Calculated properties

monoclinic HfO2 (P21/c) was studied in HSE06, where its calculated Eg^dir equals 5.764 eV. Experiment gives it a smallest direct gap of 5.61 eV (monoclinic, powder, 300 K, diffuse reflectance).

Within r²SCAN+rVV10, ScAl2CNO (R-3m, #166) (uniaxial [11-20] strain of -1.5%) is found to have an energy difference ΔE with respect to the unstrained lattice of 2.754 meV atom⁻¹ and an axial stress under uniaxial loading (tensile positive) of -5.355 GPa.

Within r2SCAN, Sc6CoIr3Sn2 intermetallic (I4mm, #107) is found to have a net magnetic moment μ of 0.06 μ_B/atom.

Within LDA, Rh2In3 intermetallic (P-3m1, #164) is found to have a calculated band gap of 0.00 eV.

Within PET-OMAD-S (machine-learned potential), Ge5Sn (I-4m2) is found to have a mean atomic volume of 24.7 Å³ per atom.

Ca2ZnSn intermetallic (P4/mmm, #123) was studied in PBEsol, where its N(E) within ~0.2 eV of EF equals 0.375 states/eV per atom, its Fermi velocity averaged over the Fermi surface equals 7.062 10⁵ m/s, its Hill shear modulus equals 24.15 GPa, its Young's modulus (Voigt–Reuss–Hill average) equals 60.36 GPa, its elastic stiffness constant C11 equals 79.45 GPa and its elastic stiffness constant C12 equals 4.35 GPa.

ZrOsGa intermetallic (P-62m, #189) was studied in r2SCAN, where its calculated band gap equals 0.00 eV.

Within HSE06, RuPt3 intermetallic (Pm-3m, #221) is found to have a frequency of the lowest Γ-point optical mode (negative values denote imaginary frequencies) of 128.4 cm^-1.

the nickel silicide NiSi2 (Fm-3m, #225) ((110) biaxial strain, ε = -1.5%) was studied in HISS, where its mean atomic volume equals 12.6 Å³ per atom. Measurements on unstrained NiSi2 (Fm-3m) find a volume of 13.17 Å³/atom (diffraction).

the niobium tungsten ruthenium carbide NbWRuC (P-6m2, #187) was studied in r2SCAN, where its mean atomic volume equals 13.3 Å³ per atom.

Ba4GeP (P4/mmm, #123) was studied in MACE-MPA-0 (machine-learned potential), where its formation enthalpy equals -0.63 eV/atom.

Within PET-OMAD-S (machine-learned potential), SnPbGe3Si3 (Pm, #6) ((001) biaxial strain, ε = -2%) is found to have a mean atomic volume of 24.1 Å³ per atom.

Within r2SCAN, MgGdCu2 (Fm-3m) is found to have a formation enthalpy of -0.14 eV/atom.

Within PBEsol, BeMgGeTe4 (I-4) is found to have a calculated Eg^dir of 1.059 eV.

Within PBEsol, the beryllium zinc mercury sulfide Be2ZnHgS4 (P-42m, #111) ((001) biaxial strain, ε = +0.5%) is found to have an energy difference ΔE with respect to the unstrained lattice of 0.282 meV atom⁻¹ and a half-trace of the in-plane stress tensor (compression negative) of 0.505 GPa.

Ag2CdSiSe2S2 (Pc, #7) was studied in WC (remark: doubtful: it includes the strain energy of another functional's geometry), where its enthalpy of mixing ΔH_mix from the Pmn21 end members Ag2CdSiS4 and Ag2CdSiSe4 equals 1.035 meV atom⁻¹.

the scandium indium yttrium nitride Sc5InYN7 (R3m, #160) was studied in PBEsol, where its bulk modulus equals 200 GPa.

Within PBEsol, ordered InP0.75As0.25 (P3m1, #156) (uniaxial [0001] strain of +1.6%) (remark: without LO-TO splitting) is found to have a highest Γ-point phonon frequency of 320 cm^-1.

B3P2Sb (P3m1, #156) was studied in PBEsol, where its Hill shear modulus equals 112.7 GPa, its Young's modulus (Voigt–Reuss–Hill average) equals 266.3 GPa, its elastic stiffness constant C11 equals 291.4 GPa, its elastic stiffness constant C12 equals 69.37 GPa, its elastic stiffness constant C13 equals 46.60 GPa and its elastic stiffness constant C33 equals 347.0 GPa.

Within vdW-DF3-opt1, Ba6SnGeO2 (Fm-3m) is found to have a θD^el of 233.8 K.

Cu3Al3SiSe8 (P-4, #81) was studied in RS-DDH, where its calculated band gap equals 2.60 eV.

Li2CdSnS3Se (Cm) was studied in mBEEF, where its mean atomic volume equals 23.6 Å³ per atom.

Mg2SnSiAs4 (I-4, #82) was studied in PBEsol (remark: without LO-TO splitting), where its highest Γ-point phonon frequency equals 377 cm^-1.

the scandium indium sulfide ScInS2 (P6_3/mmc, #194) ((0001) biaxial strain, ε = -1.5%) was studied in r2SCAN, where its frequency of the lowest Γ-point optical mode (negative values denote imaginary frequencies) equals 30.46 cm^-1.